{"compound": "InGeWO6", "space_group": "P42nm", "system": "calculated at 300 K", "method": "r²SCAN+U", "third- to second-order force ratio F3/F2 in percent at classical thermal displacements": 13, "percent of heat-carrying phonon scattering due to four-phonon processes": 3, "percent of lattice heat conduction due to interband phonon tunneling": 3}
{"compound": "CaY2Te4", "space_group": "Imma", "method": "r²SCAN+rVV10", "average vibrational frequency of the calcium atoms [cm⁻¹]": 162, "average vibrational frequency of the yttrium atoms [cm⁻¹]": 131, "average vibrational frequency of the tellurium atoms [cm⁻¹]": 98}
{"compound": "CuAlGeSe4", "space_group": "I-4", "system": "hole-type charge carriers", "method": "r²SCAN + SOC", "remark": "The undoped crystal's own electrons and holes change the coefficient by 10 μV/K or more up to 10¹⁸ per cm³ at 900 K, and the second set's often at heavier doping and lower temperature too. Those values hang on the gap, and on giving electrons and holes the same relaxation time. r2SCAN usually makes a gap too narrow. HSE06 gives these bands a gap of 1.95 eV", "maximum S²σ/τ at 300 K [×10¹⁰ W/(m K² s)]": 27, "maximum S²σ/τ at 600 K [×10¹⁰ W/(m K² s)]": 55, "maximum S²σ/τ at 900 K [×10¹⁰ W/(m K² s)]": 64}
{"compound": "benitoite-type KCaP3O9", "experiment": "volume = 14.88 Å³/atom (293 K, diffraction)", "method": "DFT-r2SCAN", "mean atomic volume [Å³/atom]": 15}
{"compound": "Hf3ZrO8", "space_group": "I-42m", "method": "DFT-r2SCAN", "mean polar phonon frequency [meV]": 62, "mean energy of the phonon modes ⟨Eph⟩ [meV]": 45}
{"compound": "MgGa2TiO6", "space_group": "R3", "system": "conduction electrons", "method": "HSE06 + SOC", "Seebeck coefficient at 900 K and a carrier concentration of 1e+18 cm⁻³ [μV K⁻¹]": -876, "Seebeck coefficient at 900 K and a carrier concentration of 1e+19 cm⁻³ [μV K⁻¹]": -678, "Seebeck coefficient at 900 K and a carrier concentration of 1e+20 cm⁻³ [μV K⁻¹]": -480, "Seebeck coefficient at 900 K and a carrier concentration of 1e+21 cm⁻³ [μV K⁻¹]": -281}
{"compound": "beta-rhenium tetrachloride", "system": "calculated at 300 K", "method": "r²SCAN+rVV10", "median speed of the phonons responsible for heat conduction along the hardest heat-flow direction [km s⁻¹]": 0.91, "median lifetime of heat-carrying phonons along the direction of lowest thermal conductivity [ps]": 11}
{"compound": "ZnCoTeO6", "space_group": "P-31c", "method": "r²SCAN+U", "one-dimensional rms displacement of Zn atoms at 298 K [Å]": 0.083, "one-dimensional rms displacement of Co atoms at 298 K [Å]": 0.059, "one-dimensional rms displacement of Te atoms at 298 K [Å]": 0.058, "one-dimensional rms displacement of O atoms at 298 K [Å]": 0.074}
{"compound": "La2GeI2", "space_group": "P-3m1", "system": "at 300 K", "method": "r²SCAN+rVV10", "third- to second-order force ratio F3/F2 in percent at classical thermal displacements": 22, "percent of heat-carrying phonon scattering due to four-phonon processes": 10, "percent of lattice heat conduction due to interband phonon tunneling": 2}
{"compound": "beta-Li3PO4", "space_group": "Pmn21", "method": "DFT-r2SCAN", "maximum longitudinal piezoelectric stress coefficient [C m⁻²]": 0.64, "longitudinal d_max [pC/N]": 6.1, "maximum shear piezoelectric coefficient d [pC/N]": 8.2, "hydrostatic piezoelectric strain coefficient (magnitude) [pC/N]": 0.2, "longitudinal piezoelectric g constant maximised over direction [mV m/N]": 108, "highest thickness coupling coefficient k_t² [%]": 5.3}
{"compound": "Fe2V(PO4)3", "space_group": "C2/c", "system": "at 300 K", "method": "r²SCAN+U", "third- to second-order force ratio F3/F2 in percent at classical thermal displacements": 13, "percent of heat-carrying phonon scattering due to four-phonon processes": 21, "percent of lattice heat conduction due to interband phonon tunneling": 35}
{"compound": "Sr3PdGa10O20", "space_group": "C2/m", "method": "DFT-r2SCAN", "high-frequency dielectric constant": 3.64, "ionic dielectric constant ε_ion": 10.7, "refraction index": 1.91, "linear birefringence": 0.098, "sub-bandgap reflectance": 0.098, "electronic polarisability [Å³ per formula unit]": 49.2}
{"compound": "BiCuS2", "space_group": "Pnma", "system": "at 300 K", "method": "r²SCAN+rVV10", "median mean free path of heat-carrying phonons [nm]": 68, "κ-weighted median phonon speed [km s⁻¹]": 1.6, "median phonon scattering time for heat-carrying modes [ps]": 36}
{"compound": "BaAg2SnSe2S2", "space_group": "C2", "method": "r²SCAN+rVV10 and r²SCAN", "remark": "signs depend on the cell's orientation", "e34 coefficient [C m⁻²]": 0.07, "e36 coefficient [C m⁻²]": -0.04}
{"compound": "titanium trisulfide", "space_group": "P21/m", "system": "calculated at 300 K", "method": "r²SCAN+rVV10", "cutoff frequency for 50% of the phonon heat transport [cm⁻¹]": 70, "cutoff frequency for 90% of the phonon heat transport [cm⁻¹]": 161}
{"compound": "Cs2KRh(CN)6", "space_group": "P21/c", "method": "DFT-r2SCAN", "average vibrational frequency of the cesium atoms [cm⁻¹]": 46, "average vibrational frequency of the potassium atoms [cm⁻¹]": 124, "average vibrational frequency of the rhodium atoms [cm⁻¹]": 228, "average vibrational frequency of the carbon atoms [cm⁻¹]": 720, "average vibrational frequency of the nitrogen atoms [cm⁻¹]": 496}
{"compound": "Au3AsS3", "space_group": "R3c", "system": "at 600 K", "method": "DFT-r2SCAN", "phonon thermal conductivity [W m⁻¹ K⁻¹]": 0.42, "lattice thermal conductivity κ_pure of isotopically pure material [W m⁻¹ K⁻¹]": 0.42, "κph with boundary scattering for 100 nm grains [W m⁻¹ K⁻¹]": 0.39, "phonon thermal diffusivity [mm²/s]": 0.23, "volumetric heat capacity at constant volume [MJ/(m³ K)]": 1.82, "heat-capacity-weighted anharmonic linewidth (% of frequency)": 4.2}
{"compound": "SiSeS", "space_group": "P21/c", "method": "r²SCAN+rVV10", "phonon free energy Fph(50 K) [meV per atom]": 48, "phonon free energy Fph(100 K) [meV per atom]": 44, "phonon free energy Fph(200 K) [meV per atom]": 28, "phonon free energy Fph(298 K) [meV per atom]": 3, "phonon free energy Fph(600 K) [meV per atom]": -113, "phonon free energy Fph(1000 K) [meV per atom]": -324}
{"compound": "Ca3Mg2Cu2As4", "space_group": "P-3m1", "system": "calculated at 600 K", "method": "DFT-r2SCAN", "phonon thermal conductivity [W m⁻¹ K⁻¹]": 2.0, "lattice thermal conductivity κ_pure of isotopically pure material [W m⁻¹ K⁻¹]": 2.0, "κph with boundary scattering for 100 nm grains [W m⁻¹ K⁻¹]": 1.7, "phonon thermal diffusivity [mm²/s]": 1.0, "volumetric heat capacity at constant volume [MJ/(m³ K)]": 1.92, "heat-capacity-weighted anharmonic linewidth (% of frequency)": 3.0}
{"compound": "SrHfTeO6", "space_group": "P-31c", "system": "calculated at 300 K", "method": "DFT-r2SCAN", "median speed of the phonons responsible for heat conduction along the hardest heat-flow direction [km s⁻¹]": 1.5, "median lifetime of heat-carrying phonons along the direction of lowest thermal conductivity [ps]": 16}
{"compound": "zinc hydrogen sulfate", "space_group": "P21/c", "system": "hole-type charge carriers", "method": "HSE06 + SOC", "Seebeck coefficient at 600 K and a carrier concentration of 1e+18 cm⁻³ [μV K⁻¹]": 729, "Seebeck coefficient at 600 K and a carrier concentration of 1e+19 cm⁻³ [μV K⁻¹]": 531, "Seebeck coefficient at 600 K and a carrier concentration of 1e+20 cm⁻³ [μV K⁻¹]": 335, "Seebeck coefficient at 600 K and a carrier concentration of 1e+21 cm⁻³ [μV K⁻¹]": 155}
{"compound": "Ba2H3I", "space_group": "P-3m1", "method": "DFT-r2SCAN", "high-frequency dielectric constant": 4.16, "ionic dielectric constant ε_ion": 6.58, "refraction index": 2.04, "linear birefringence": 0.047, "sub-bandgap reflectance": 0.117, "electronic polarisability [Å³ per formula unit]": 17.5}
{"compound": "UTiNb2O10", "space_group": "Fddd", "method": "DFT-r2SCAN", "high-frequency dielectric constant": 4.99, "ionic dielectric constant ε_ion": 32.4, "refraction index": 2.23, "linear birefringence": 0.192, "sub-bandgap reflectance": 0.146, "electronic polarisability [Å³ per formula unit]": 26.0}
{"compound": "Sr3YRhO6", "space_group": "R-3c", "system": "Sr 3d5/2 core level", "method": "DFT-HSE06", "VBM-referenced binding energy (BE) [eV]": 130.37}
{"compound": "RbMnF4", "space_group": "P21/c", "method": "DFT-HSE06", "high-frequency dielectric constant": 2.30, "refraction index": 1.52, "linear birefringence": 0.020, "sub-bandgap reflectance": 0.042, "electronic polarisability [Å³ per formula unit]": 6.64}
{"compound": "low clinoenstatite magnesium metasilicate", "system": "calculated at 600 K", "method": "DFT-r2SCAN", "cutoff frequency for 50% of the phonon heat transport [cm⁻¹]": 94, "cutoff frequency for 90% of the phonon heat transport [cm⁻¹]": 350}
{"compound": "CaSn5Se6", "space_group": "C2/m", "method": "r²SCAN + SOC", "remark": "The undoped crystal's own electrons and holes change the coefficient by 10 μV/K or more up to 10¹⁹ per cm³ at 600 K and up to 10¹⁹ at 900 K, and the second set's often at heavier doping and lower temperature too. Those values hang on the gap, and on giving electrons and holes the same relaxation time. r2SCAN usually makes a gap too narrow. HSE06 gives these bands a gap of 0.35 eV", "undoped electrical conductivity over relaxation time along the third principal axis at 300 K [×10¹⁸ per Ω m s]": 0.0064, "undoped electrical conductivity over relaxation time along the third principal axis at 600 K [×10¹⁸ per Ω m s]": 0.24, "undoped electrical conductivity over relaxation time along the third principal axis at 900 K [×10¹⁸ per Ω m s]": 1.2}
{"compound": "MgBe2P2", "space_group": "P-3m1", "method": "HSE06 + SOC", "intrinsic charge-carrier density (ni, 600 K) [cm^-3]": 1.8e+14, "intrinsic charge-carrier density (ni, 900 K) [cm^-3]": 2.1e+16}
{"compound": "NaErSe2", "space_group": "R-3m", "system": "at 600 K", "method": "DFT-r2SCAN", "frequency at which the normalised accumulated lattice thermal conductivity for 100 nm crystallites reaches 50% [cm⁻¹]": 66, "frequency at which the normalised accumulated lattice thermal conductivity for 100 nm crystallites reaches 90% [cm⁻¹]": 138}
{"compound": "CaYCuSeS2", "space_group": "Cmcm", "method": "DFT-r2SCAN", "rate of change of the top mode's frequency with pressure [cm-1/GPa]": 3.0, "γi of the highest-frequency mode": 0.55, "minimum Grüneisen coefficient of vibrational modes with wavenumbers of at least 50 cm-1": -1.3, "bulk modulus [GPa]": 53}
{"compound": "nickel ultraphosphate", "space_group": "P21/c", "method": "r²SCAN+U", "remark": "without LO-TO splitting", "maximum zone-center phonon frequency (no LO-TO splitting) [cm⁻¹]": 1397}
{"compound": "LaNiIO6", "space_group": "P312", "method": "DFT-r2SCAN", "highest phonon frequency ω_max [cm⁻¹]": 741, "average phonon frequency ⟨ω⟩ [cm⁻¹]": 363, "Debye characteristic temperature from the first moment of the phonon spectrum [K]": 697, "widest gap in the phonon density of states [cm⁻¹]": 34, "zero-point vibrational energy [meV per atom]": 67.6, "constant-volume specific heat (Cv, 298 K) [J/(g K)]": 0.403}